monoclinic C4H10N4O2 (space group P21/c, #14); HSE06+D3; lattice constant a: 4.961 Å; lattice constant b: 4.988 Å; lattice constant c: 13.11 Å; density: 1.525 g/cm³; mean distance to the nearest neighbour: 1.085 Å; β of the conventional cell: 101.1 ° [experimental value: a = 4.883, b = 5.197 Å (single crystal, 295 K, single-crystal X-ray diffraction, on the paper's own axes)]
orthorhombic Cs2CdTe2 (space group Ibam, #72); hybrid DFT (HSE06); volume: 46.6 Å³/atom